Calculated properties

compound & space group & system & theory & mean atomic volume [Å^3/atom] & expt. \\
\hline
AuPtScMg & F4̄3m, no. 216 & - & HSE06 & 17.6 & - \\
LiI & P3̄m1, no. 164 & - & rVV10 & 31.9 & LiI (Fm-3m): volume = 27.00 Å³/atom (diffraction) \\
In4NP3 & Amm2 & - & PET-MAD-S 1.6 (machine-learned potential) & 22.9 & - \\
Sr2Li2HfSe5 & C2/m & -0.5% biaxial strain in the (001) plane & PBEsol & 23.5 & - \\
AgCsBr₂ & R3̄m, no. 166 & - & PBEsol+D3(BJ) & 30.3 & AgCsBr2 (Cmcm): volume = 33.86 Å³/atom (diffraction) \\
AlTiC₂ & P4/mmm, no. 123 & - & r²SCAN-L & 10.0 & - \\
Pb3CdSe4 & C2/m & -0.75% biaxial strain in the (010) plane & SevenNet-0 (machine-learned potential) & 28.2 & - \\
Cu₂Ni₃Y & P6/mmm, no. 191 & under biaxial strain of +0.75% in the (0001) plane & r²SCAN+rVV10 & 13.6 & - \\
Rh₅W₃ & Amm2, no. 38 & - & rVV10 & 15.0 & - \\
PtMn & Pmma, no. 51 & - & HSE06 & 15.3 & PtMn (P4/mmm): volume = 14.66 Å³/atom (diffraction) \\
AlGa₂Sc₂As₅ & I4̄m2, no. 119 & - & PET-OMAD-S (machine-learned potential) & 24.7 & - \\
BSi₂As & I4̄2d, no. 122 & - & PBEsol & 16.2 & - \\
Tl₂MgBaCl₆ & R3̄, no. 148 & - & HSE06 & 31.5 & - \\
VGe2 & I4/mmm & - & r2SCAN & 14.5 & - \\
Sn₂Ta₅Hf & P4̄m2, no. 115 & - & mBEEF & 18.4 & - \\
MoP & P6̄m2, no. 187 & under biaxial strain of +1% in the (0001) plane & MS2 & 14.6 & unstrained MoP (P-6m2): volume = 14.35 Å³/atom (diffraction) \\